Computed values

Compound & Space group & Case & Method & Remark & Highest phonon wavenumber at q = 0 (without LO–TO splitting) [cm-1] & experiment \\
\hline
ScInO3 & R3c & - & MACE-MPA-0 (machine-learned potential) & without LO-TO splitting & 606 & - \\
L12 NiAu$_{3}$ & Pm-3m & - & PET-OMat-S (machine-learned potential) & without LO-TO splitting & 160 & - \\
GaAl3Sb2As2 & R3m & - & PBEsol & without LO-TO splitting & 356 & - \\
Si$_{2}$HfMo$_{2}$N$_{5}$ & R3m & - & PET-OMat-S (machine-learned potential) & without LO-TO splitting & 737 & - \\
YSn$_{3}$ & Fm-3m & under an applied pressure of 3 GPa & PET-OMat-S (machine-learned potential) & without LO-TO splitting & 116 & - \\
ZrSnSe$_{4}$ & I-4 & - & SevenNet-0 (machine-learned potential) & without LO-TO splitting & 234 & - \\
Ba2AgAuBi2 & P-6m2 & -3% uniaxial strain along [0001] & LDA & without LO-TO splitting & 136 & - \\
CrMnSe$_{2}$ & P4/mmm & - & SevenNet-l3i5 (machine-learned potential) & without LO-TO splitting & 175 & - \\
MgCuZn$_{2}$O$_{4}$ & P-42m & - & SevenNet-0 (machine-learned potential) & without LO-TO splitting & 488 & - \\
rocksalt CsCl & Fm-3m & - & r2SCAN & without LO-TO splitting & 103 & CsCl (Pm-3m): highest zone-centre phonon 101 cm⁻¹ (film, far-infrared transmission) \\
VTiSi & F-43m & - & SevenNet-l3i5 (machine-learned potential) & without LO-TO splitting & 289 & - \\
HfMoO5 & Pm & - & PET-OMat-S+D3(BJ) (machine-learned potential) & without LO-TO splitting & 820 & - \\
Ti$_{8}$CN$_{3}$ & P2/m & - & PET-MAD-S 1.6 (machine-learned potential) & without LO-TO splitting & 658 & - \\
MgZnGe2O6 & Pmc21 & - & rigid-ion Morse (force field) & without LO-TO splitting & 906 & - \\
wurtzite ZnSe & P63mc & - & PW91 & without LO-TO splitting & 221 & ZnSe (zinc blende, F-43m): highest zone-centre phonon 205 cm⁻¹ (powder, 300 K, Raman scattering) \\
SnSi$_{3}$C$_{4}$ & Amm2 & -0.8% uniaxial strain parallel to [100] & SevenNet-l3i5 (machine-learned potential) & without LO-TO splitting & 808 & - \\